Simulation summary

| Formula | Symmetry | Case | measured | Functional | Remark | Result |
|---|---|---|---|---|---|---|
| Ba3MgSe2S3 | #193 | (11-22) surface plane | - | r2SCAN+rVV10 | - | surface formation energy 0.52 J/m^2 |
| BP:Si (N_Si = 10^20.1 cm⁻³, T_growth = 1100 °C, anion share = 0) | - | - | - | Our DFT code (r2SCAN) | - | log₁₀ of the free-hole density nh in cm⁻³ 20.09; acceptor ionization energy 0.0762 eV; log10 of the solubility limit in cm⁻³ 19.48; thermodynamic supersaturation 0.341 eV |
| Sr2Ir3Ga | R-3m | - | - | DFT-r2SCAN | - | V/N 19.1 Å^3/atom |
| Mg3IrPd2 | #65 | - | - | DFT-r2SCAN | - | V/N 15.3 Å^3/atom |
| K2ZrBr2Cl4 | #12 | - | - | r2SCAN+rVV10 | - | magnetization M 0.00 Bohr magnetons per atom |
| Ga-doped GeSi (40% Si, [Ga] = 10^20.37 cm⁻³) grown at 900 °C | - | - | - | VASP (PBEsol with hybrid band edges) | - | log₁₀ of the free-hole density nh in cm⁻³ 20.37; log10 of the solubility limit in cm⁻³ 20.35; thermodynamic supersaturation 0.0120 eV |
| ordered Ba0.25Sr0.75Al2 | #25 | - | - | DFT-r2SCAN | - | magnetization M 0.00 Bohr magnetons per atom |
| PaRu | #221 | (211) surface plane | - | DFT-PBE | - | surface formation energy 1.04 J/m^2 |
| Pt2Pb3 | #194 | - | - | DFT-r2SCAN | - | formation energy from the elements -0.27 eV/atom |
| RbCoS2 | C2/c | - | - | r2SCAN+rVV10 | - | formation energy from the elements -0.83 eV/atom |
| Ba3Ag4S5 | #166 | - | - | DFT-HSE06 | - | computed E_gap 2.26 eV |
| orthorhombic Au2Pb | - | - | Au2Pb (Fd-3m): volume = 20.75 Å³/atom (diffraction) | DFT-r2SCAN | - | V/N 21.6 Å^3/atom |
| BaLa2O4 | #227 | - | - | DFT-PBE | - | magnetization M 0.00 Bohr magnetons per atom |
| Mg3ZnO4 | Cmmm | - | - | DFT-r2SCAN | - | magnetization M 0.00 Bohr magnetons per atom |
| InSb (ε = −0.4%) | - | - | - | golden rule on k·p from HSE with spin-orbit coupling, exact exchange interpolated by composition | - | radiative B coefficient 0.456 10⁻¹⁰ cm³/s |
| LaCo2Ga8 | Pbam | - | - | DFT-r2SCAN | - | magnetization M 0.00 Bohr magnetons per atom |
| Si: the Si(001) surface with 1 C, 2 Si and 2 H added, structure f5caf5 | - | - | - | Our DFT code (PBEsol) | - | energy referenced to the starting point -2.37 eV |
| HfAsTe | Immm | - | - | r2SCAN+rVV10 | - | magnetization M 0.00 Bohr magnetons per atom |
| rubidium(I) oxide | #164 | - | Rb2O (Fm-3m): formation enthalpy = -82.9 kcal/mol (298 K) | HSE06+D3 | - | formation energy from the elements -1.00 eV/atom |
| Hf-doped Ru Σ7(21-30) GB | - | - | - | Our DFT code (PBE) | - | work of separation 5.14 J/m^2; solute segregation energy ΔE_seg -2.13 eV per solute; GB embrittlement potency -0.342 eV per solute; segregation energy of the most weakly bound segregant -2.13 eV |
| BaSn2IF5 | #51 | - | - | r2SCAN+rVV10 | - | position of the hole polaron level relative to the valence band edge 1.15 eV; stabilisation energy of the self-trapped hole relative to the delocalised hole 0.26 eV |
| Th2H(NH2)N2 | #8 | (11-1) surface plane | - | r2SCAN+rVV10 | perhaps lowered by a distortion | surface formation energy 0.54 J/m^2 |
| CaLaRh2Si2 | #129 | (001) surface plane | - | r2SCAN+rVV10 | - | surface formation energy 0.62 J/m^2 |
| calcium tetrafluoroberyllate | #141 | - | - | DFT-r2SCAN | - | V/N 12.0 Å^3/atom |